Within HSE06+D3(BJ), monoclinic S2As2O9 (space group P21/c, no. 14) is found to have a computed smallest direct gap of 6.090 eV and a hole mass (harmonic mean over directions) of 2.235 m_e.

Within GGA-PBEsol, tetragonal Fe5Pt2PdNi2 (space group P4/mmm, no. 123) (-2.4% biaxial strain in the (100) plane) is found to have a lattice constant c of 17.57 Å, a density of 12.37 g/cm³, a mean distance to the nearest neighbour of 2.492 Å, a shortest distance from Fe to its first shell of neighbours of 2.444 Å, a longest distance from Fe to its first shell of neighbours of 2.668 Å and a strain normal to the (100) plane of 1.774 %.

tetragonal Pb3CdSe4 (space group I4/mmm, no. 139) was studied in GGA-PBEsol, where its energy of formation equals -0.50 eV/atom.

rhombohedral Cs4RbCuSb2 (space group R-3m, no. 166) was studied in GLLB-SC, where its hole mass (harmonic mean over directions) equals 1.222 m_e.

Within N12, monoclinic ordered GaTe0.25S0.75 (space group Pm, no. 6) (P1 order with 39% unlike pairs) (remark: doubtful: it includes the strain energy of another functional's geometry) is found to have an energy relative to the Cm order of 0.808 meV/atom.

Within HSE, trigonal LiPbCoH6 (space group P3m1, no. 156) is found to have a computed band gap of 2.86 eV.

Within GGA-PBEsol, 1T-TiSe2 (space group P-3m1) (+1.5% uniaxial strain along [11-20]) is found to have a density of states within about 0.2 eV of the Fermi level of 0.331 states/eV per atom and a mean Fermi velocity of 3.506 10⁵ m/s.

FeCo4In5 (space group P4/mmm) was studied in GGA-PBEsol, where its volume equals 14.8 Å³/atom.

Within r²SCAN, tetragonal Mg2HfPb (space group P4/mmm, no. 123) (+4.5% shear strain between [100] and [001]) is found to have a mean distance to the nearest neighbour of 3.072 Å, a shortest distance from Mg to its first shell of neighbours of 3.072 Å and a longest distance from Mg to its first shell of neighbours of 3.214 Å.

Within GGA-PBEsol, BaCaSr2Zn2Bi4 (space group Cm) (+3% biaxial strain in the (001) plane, other dimensions held) is found to have a computed band gap of 0.00 eV.

Within DFT-LDA, trigonal BaAlGeH (space group P3m1, no. 156) (+1.5% uniaxial strain along [0001]) is found to have a mean electron mass of 0.25 m_e.

rhombohedral CdZn6Se7 (space group R3m, no. 160) (+1.5% biaxial strain in the (0001) plane) was studied in GGA-PBEsol, where its volume equals 23.6 Å³/atom.

FeRuPtAu5 (space group Pmm2) was studied in GGA-PBEsol, where its volume equals 15.7 Å³/atom.

tetragonal AGS (+0.8% biaxial strain in the (110) plane) was studied in r²SCAN, where its mean electron mass equals 0.18 m_e.

orthorhombic Ru2AgCu3 (space group Amm2, no. 38) (-1.5% uniaxial strain along [001]) was studied in AM05, where its volume equals 13.1 Å³/atom.

monoclinic Y2Mn2Ga2B (space group C2/m, no. 12) (-1% biaxial strain in the (100) plane) was studied in r²SCAN, where its volume equals 16.4 Å³/atom.

Within PET-OMat-S (machine-learned potential), trigonal CaYLi2Pb2 (space group P-3m1, no. 164) (remark: without LO-TO splitting) is found to have a top optical phonon of 365 cm-1.

When Mo0.25W0.75S2 (alloy, P63/mmc) is measured, the band gap is 2.27 eV (1 layer, 300 K, scanning tunnelling spectroscopy). Within HSEsol, W3MoS8 (space group Imm2) is found to have a computed band gap of 1.43 eV.

CoCu3 (space group P4/nmm) was studied in GGA-PBEsol, where its density of states within about 0.2 eV of the Fermi level equals 0.580 states/eV per atom, its spin polarisation near the Fermi level equals -44.37 %, its magnetocrystalline anisotropy (positive for an easy axis) equals -0.055 meV/atom, its magnetocrystalline anisotropy per volume (positive for an easy axis) equals -0.795 MJ/m³, its orbital moment of the most magnetic element equals 0.060 μB and its shear modulus (Hill average) equals 70.90 GPa.

trigonal GaBN2 (space group P3m1, no. 156) (+2% biaxial strain in the (0001) plane) was studied in WC, where its mean electron mass equals 0.35 m_e.

Within r²SCAN, cubic AgPd2Zn (space group Fm-3m, no. 225) (on the lattice of MgPd2Zn) is found to have a mean distance to the nearest neighbour of 2.671 Å and a mean distance from the Ag site to its 8 nearest neighbours of 2.671 Å.

Within LAK, hexagonal Hf4AlC3 (space group P63/mmc, no. 194) is found to have a density of states within about 0.4 eV of the Fermi level of 0.200 states/eV per atom.

Within r²SCAN, orthorhombic InAl3P3Sb (space group Pmm2, no. 25) (-1% uniaxial strain along [001]) (remark: doubtful) is found to have a mean electron mass of 0.30 m_e.

Within DFT-LDA, La2Ni2In (space group P4/mbm) (+3.6% biaxial strain in the (100) plane) is found to have a density of states within about 0.2 eV of the Fermi level of 0.722 states/eV per atom, an energy relative to the unstrained cell of 14.67 meV/atom and a mean in-plane stress, positive in tension of 3.048 GPa.

trigonal ordered In0.5Ga0.5As (space group P3m1, no. 156) (+0.8% biaxial strain in the (10-10) plane) was studied in OFR2, where its energy relative to the unstrained cell equals 0.758 meV/atom and its mean in-plane stress, positive in tension equals 0.947 GPa.

tetragonal germanium(IV) selenide (GeSe2) (space group P41212, no. 92) was studied in mBJ, where its hole mass (harmonic mean over directions) equals 0.858 m_e.

orthorhombic BaSrAl4Te4Se4 (space group C222, no. 21) was studied in DFT-LDA (remark: doubtful: it includes the strain energy of another functional's geometry), where its energy of formation equals -1.07 eV/atom.

Within HSE, rhombohedral CoIn2PbO6 (space group R3, no. 146) is found to have a largest spin moment on one atom of 2.723 μB.

Within r²SCAN+rVV10, tetragonal SrAu5Zn (space group I-4m2, no. 119) (remark: doubtful: it includes the strain energy of another functional's geometry) is found to have an energy of formation of -0.44 eV/atom.

orthorhombic V6WPd (space group Pmmm, no. 47) was studied in MACE-MPA-0 (machine-learned potential), where its volume equals 13.9 Å³/atom.

Within optPBE-vdW, rhombohedral FeCu2Au (space group R-3m, no. 166) is found to have a net moment of 0.69 μB/atom.

monoclinic ordered Al0.75Ga0.25O (space group C2, no. 5) (+1% biaxial strain in the (001) plane) was studied in HSE, where its volume equals 13.1 Å³/atom.